Computed values

According to HSE06, In3Al2Sb2As3 (space group R3m) has an atomic volume of 29 Å3/atom. At the vdW-DF3-opt1 level, rhombohedral S (at 1 GPa) shows an atomic volume of 21 Å3/atom. In the lab, S (R-3) at ambient pressure shows a volume of 23.56 Å³/atom (183 K, diffraction).